First-principles data

BiIrSe (P213) was studied in r²SCAN, where its formation energy equals -0.32 eV/atom. MgRu3Os3Al2Si7 (P-1) was studied in r2SCAN+rVV10, where its formation energy equals -0.57 eV/atom. Within r²SCAN, N2Ti3 (C2/m) is found to have a formation energy of -1.67 eV/atom. Within r²SCAN, ditungsten trinitride (P6_322) is found to have a formation energy of -0.56 eV/atom. Within r2SCAN+D4, schmitterite (UTeO5) (Pbcm) is found to have a formation energy of -2.38 eV/atom. In the lab, UTeO5 (Pbcm) shows a formation enthalpy of -1605 kJ/mol, or -2.377 eV/atom (298.15 K, National Bureau of Standards evaluation of thermochemical measurements). Ca2O3Sc (I4/mmm) was studied in r²SCAN, where its formation energy equals -3.13 eV/atom. Mg5O36PtV12 (C2/m) (without spin polarization) was studied in r²SCAN, where its formation energy equals -2.54 eV/atom. Within r2SCAN+U+rVV10, Cl2Mg3O10Si4 (C2/m) is found to have a formation energy of -2.96 eV/atom. Within r2SCAN+rVV10, La2NI2 (R-3m) is found to have a formation energy of -1.62 eV/atom. Within r²SCAN, FeNiP (P-62m) is found to have a formation energy of -0.38 eV/atom. Within r2SCAN+rVV10, NaAl2TaN4 (P-3m1) is found to have a formation energy of -1.30 eV/atom. Within r²SCAN, Fe7Pd6 (Pbam) is found to have a formation energy of -0.05 eV/atom. Within r²SCAN, Ba3Be2Si3Zn (P-62m) is found to have a formation energy of -0.31 eV/atom. Within r²SCAN, As3Se6Y7 (C2/m) is found to have a formation energy of -1.99 eV/atom. Ta2Cu2CS2 (P-3m1) was studied in r²SCAN, where its formation energy equals -0.52 eV/atom. Within r2SCAN+rVV10, AsNiZn (F-43m) is found to have a formation energy of -0.26 eV/atom. Pd3Pb3Bi4 (Cmcm) was studied in r²SCAN, where its formation energy equals -0.17 eV/atom. Li4BeAl6SiO8N4 (Pmn21) was studied in r2SCAN+rVV10, where its formation energy equals -2.47 eV/atom. Within r²SCAN, SrNi2P4 (I4/mmm) is found to have a formation energy of -0.73 eV/atom. C2ScV2 (R-3m) was studied in r²SCAN, where its formation energy equals -0.54 eV/atom. KNaS2Se6Sn2Sr8 (Pmmn) was studied in r²SCAN, where its formation energy equals -1.93 eV/atom. Within r²SCAN, Ti6C4Sb3 (P-6m2) is found to have a formation energy of -0.79 eV/atom. C3Sc3Ta (R3m) was studied in r2SCAN+rVV10, where its formation energy equals -0.72 eV/atom. Au5Zn (C2/m) was studied in r²SCAN, where its formation energy equals -0.08 eV/atom.